crystal & space group & system & method & result & experiment \\
\hline
magnesium beryllium selenide MgBeSe2 & No. 122 & - & DFT-HSE06 & computed band gap 3.62 eV & - \\
CsTaB2O6 & Amm2 & - & DFT-r2SCAN & formation energy -2.79 eV/atom & - \\
Mo3P & I-42m & - & DFT-r2SCAN & formation energy -0.36 eV/atom & - \\
AlF3 & Imma & - & DFT-r2SCAN & magnetic moment 0.00 μB/atom & - \\
CuZr3Te6 & P21/m & - & r2SCAN, from the Fermi surface & mean plasma frequency 1.53 eV & - \\
lithium beryllium nitride LiBeN & No. 194 & - & r2SCAN+rVV10 & computed band gap 3.97 eV & - \\
sodium silver chloride NaAgCl2 & No. 123 & - & DFT-r2SCAN & density 3.88 g/cm³; energy above competing phases -1 meV/atom; cohesive energy 3.01 eV/atom & - \\
Bi(BF4)F2 & No. 1 & - & r2SCAN, of the electrons alone, at long wavelengths & birefringence 0.106; refractive index 1.600 & - \\
trirutile-type lithium hexafluoromolybdate(IV) & - & - & r2SCAN+U & density 3.74 g/cm³; energy above competing phases -41 meV/atom & - \\
YI3 & R-3 & - & derived from a calculation of effective masses (r2SCAN on HSE06+D3's structure, without spin-orbit coupling) & ratio of the heavier carrier's mean mass to the lighter one's in r2SCAN 1.57 & - \\
intermetallic Sc2Zr12Ni10Cu41 & No. 174 & - & DFT-r2SCAN & volume 13.5 Å³/atom & - \\
Ac2CoAlO6 & Fm-3m & temperature: 300 & DFT-PBEsol & share of the heat-carrying phonons' scattering that is by four-phonon collisions at 300 K by the Boltzmann equation in PBEsol 6 %; free path beyond which half of the heat is carried at 300 K by the Boltzmann equation in PBEsol 17.5 nm & - \\
Ge2SbSeBr2 & No. 164 & - & derived from a calculation of effective masses (r2SCAN on HSE06+D3's structure, without spin-orbit coupling) & mean hole mass within the layers in r2SCAN 0.25 mₑ & - \\
beta-trimagnesium diarsenide & No. 164 & - & r2SCAN+rVV10 & magnetic moment 0.00 μB/atom & - \\
B2TeO6 & No. 14 & - & DFT-r2SCAN & density 4.73 g/cm³; cohesive energy 5.12 eV/atom & - \\
La3Yb & I4/mmm & - & DFT-r2SCAN & magnetic moment 0.00 μB/atom & - \\
cesium barium germanide CsBa3Ge4 & No. 25 & - & DFT-r2SCAN & magnetic moment 0.04 μB/atom & - \\
lead indium telluride Pb3InTe4 & No. 221 & - & DFT-PBEsol & logarithmic mean energy of the phonons that couple 5.1 meV; London penetration depth without defects 161 nm; coherence length without defects 29 nm; spread of the superconducting gap over the Fermi surface 12 %; product of λ and the phonons' mean square energy 50 meV² & - \\
sodium tellurate(IV) (Na2TeO3) & No. 14 & - & rev-vdW-DF2 & density 4.24 g/cm³ & - \\
strontium cobalt oxide SrCoO2 & No. 69 & - & DFT-r2SCAN & formation energy -2.06 eV/atom & - \\
Pb2SnGeTe4 & No. 166 & - & r2SCAN+rVV10 & formation energy -0.30 eV/atom & - \\
cesium gold carbide Cs7AuC58 & No. 10 & wavelength: 633, thickness: 10 & DFT-PBEsol & least plasma energy over polarisations 0.79 eV; ratio of the second-greatest to the greatest of the three principal plasma energies 0.91; width of the clear window above the lowest plasmon 0.36 eV; reflectance at 633 nm 14 %; plasmonic quality −ε1/ε2 at 633 nm 0.00; lightness L* 35 & - \\
lead zinc iodide Pb2ZnI6 & No. 6 & - & DFT-HSE06 & computed band gap 2.94 eV & - \\
strontium manganese mercury phosphide Sr3Mn4Hg2P6 & No. 12 & - & r2SCAN+rVV10 & density 5.64 g/cm³; energy above competing phases 104 meV/atom; cohesive energy 3.57 eV/atom & - \\
intermetallic YAuAl3 & No. 107 & - & DFT-r2SCAN & magnetic moment 0.00 μB/atom & - \\
wurtzite-derived zinc antimony nitride & - & - & DFT-HSE06 & computed band gap 1.53 eV & Zn2SbN3 (alloy, P63mc): band gap = 1.55 eV (film, 4.25 K, near-band-edge photoluminescence) \\
lithium calcium bromide Li6CaBr8 & No. 225 & - & DFT-r2SCAN & volume 23.1 Å³/atom & - \\
intermetallic IrBe2 & No. 139 & - & DFT-PBEsol & computed band gap 0.00 eV & - \\
caesium dibromochloride (CsBr2Cl) & No. 160 & - & r2SCAN+rVV10 with independent particles and HSE06's gap, at 589 nm & birefringence at 589 nm, if that lies below the direct gap 1.066 & - \\
intermetallic YPd2Cd & No. 225 & - & DFT-r2SCAN & computed band gap 0.00 eV & - \\
CaPbS2 & R-3m & - & DFT-r2SCAN & volume 25.1 Å³/atom & - \\
Ba5O4(OH)2 & No. 164 & - & HSE06+D3 & computed band gap 3.58 eV & - \\